Task: estimate the HSE06 result for a neutral vacancy on the Na sublattice in FeNa2Se2 [Ibam, #72] (30-atom host supercell) (remark: not the ground state).
Answer: average outward relaxation of the first-neighbor shell around the defect 0.054 Å and maximum host-atom displacement Δr_max 0.286 Å

Q: What does r2SCAN give for the (101) surface of Ti2Sm2O5S2 [I4/mmm, #139] (3.7 Å thin film)?
A: The surface energy per unit area is 0.74 J/m^2.

Task: estimate the SevenNet-0 (machine-learned potential) result for AlGaAu2Ca [I-4m2, #119].
Answer: lowest optical phonon frequency at Γ (imaginary shown as negative) 11.95 cm-1

Task: estimate the LDA result for the (100) surface of AlZn4Cu4 [I4/mmm, #139] (7.8 Å thin film) (remark: doubtful: it includes the strain energy of another functional's geometry).
Answer: surface energy per unit area 1.58 J/m^2

Q: What does BEEF-vdW give for a (10-10) film of CrGe (about 12 Å thick, with Pb for the outermost Ge) (remark: doubtful)?
A: The density of states within about 0.2 eV of the Fermi energy is 0.792 states/eV per atom, the spin polarisation in the vicinity of the Fermi level is 1.48 % and the largest on-site spin moment is 0.820 μ_B.

Q: What does HSE06 give for the (110) surface of LaPtAuGa2 [P4/nmm] (4.4 Å film)?
A: The calculated bandgap is 0.00 eV.

Q: What does r²SCAN+D3(BJ) give for V2PtS6 [C2/m, #12]?
A: The lattice parameter a is 11.69 Å, the lattice constant b is 3.069 Å, the cell parameter along the c axis is 9.628 Å, the crystallographic density D_x is 5.197 g/cm³, the mean nearest-neighbour distance is 2.342 Å and the β (conventional cell) is 115.2 degrees.

Q: What does r2SCAN give for Pt substituting for Sn in chalcopyrite ZnSnAs2 [I-42d] (1 in 8)?
A: The lattice parameter a is 5.872 Å, the cell parameter along the c axis is 11.51 Å, the average of the 4 shortest interatomic distances from the doping site is 2.421 Å and the ΔV/V (per-atom volumes) is -1.896 %.

Q: What does MGGAC give for the (010) surface of NiIrY2 [Amm2, #38] (3.9 Å thin film)?
A: The density of states within about 0.2 eV of the Fermi energy is 0.632 states/eV per atom.

Q: What does HSE06 give for the (10-10) surface of Al5Si [P-62m] (12.7 Å film)?
A: The calculated bandgap is 0.00 eV.

Task: estimate the PBEsol result for the neutral Se self-interstitial in Cs2SeCl6 [Fm-3m, #225] (36-atom host supercell) (remark: doubtful).
Answer: net spin magnetisation per cell 0.250 μ_B and largest on-site spin moment 0.042 μ_B

Q: What does HSE06 give for BaPt4Si4 [I4/m] (remark: doubtful: it includes the strain energy of another functional's geometry)?
A: The E_f is -0.97 eV per atom.

Q: What does HSE06 give for the (001) surface of TiHf2N2 [C2/m, #12] (22.5 Å thin film)?
A: The density of states within about 0.2 eV of the Fermi energy is 0.323 states/eV per atom.

Task: estimate the HLE17 result for Ni6Fe [R-3, #148].
Answer: density of states within about 0.2 eV of the Fermi energy 1.091 states/eV per atom, spin polarisation in the vicinity of the Fermi level -77.91 % and largest on-site spin moment 3.075 μ_B

Q: What does PBEsol give for substitutional Cr on the Bi site in Bi2Si3O9 [P6_3/m, #176] (1 out of 4)?
A: The substitution energy E_sub is 0.46 eV.

Q: What does PBEsol give for the (110) surface of In2SbBi [I-42d, #122] (7.0 Å thin film)?
A: The EA is 4.34 eV.

Task: estimate the HSE06 result for AgSbSe [Pnma, #62].
Answer: average electron effective mass 0.07 m0

Q: What does optB86b-vdW give for substitutional Ti on the W site (site 2 of 2) in W2Ta5CN6 [P3m1, #156] (25% Ti doping)?
A: The density of states within about 0.4 eV of the Fermi energy is 0.308 states/eV per atom.

Task: estimate the r2SCAN result for substitutional Ti on the Zr site in ZrLaTe3 [C2/m, #12] (1 out of 6).
Answer: lattice parameter a 15.78 Å, lattice constant b 4.208 Å, cell parameter along the c axis 11.62 Å, average of the 6 shortest interatomic distances from the doping site 2.908 Å and ΔV/V (per-atom volumes) -0.338 %

Q: What does RPA@r²SCAN give for PtNiS2 [I4_122, #98]?
A: The ΔH_mix relative to PtS (P42/mmc) and NiS (P42/mmc) is 3.677 meV atom⁻¹.

Q: What does r²SCAN+SOC give for the (110) surface of ZnLaCa [I4mm, #107] (5.1 Å thin film) (remark: doubtful: it includes the strain energy of another functional's geometry)?
A: The surface energy per unit area is 0.72 J/m^2.

Task: estimate the PBEsol result for a (0001) film of HfTa2Nb2 (about 10 Å thick (on the ordered crystal's own axes), with Ti for the outermost Ta).
Answer: density of states within about 0.2 eV of the Fermi energy 1.706 states/eV per atom, spin polarisation in the vicinity of the Fermi level 4.73 % and largest on-site spin moment 0.565 μ_B

Task: estimate the HSE06 result for L12 Pd3Yb.
Answer: volume 17.5 Å³ per atom
Experiment gives it a volume of 17.04 Å³/atom (diffraction).

Q: What does r2SCAN give for ordered Hf0.5Zr1.5TiNi [I4mm, #107]?
A: The E_f is -0.17 eV per atom.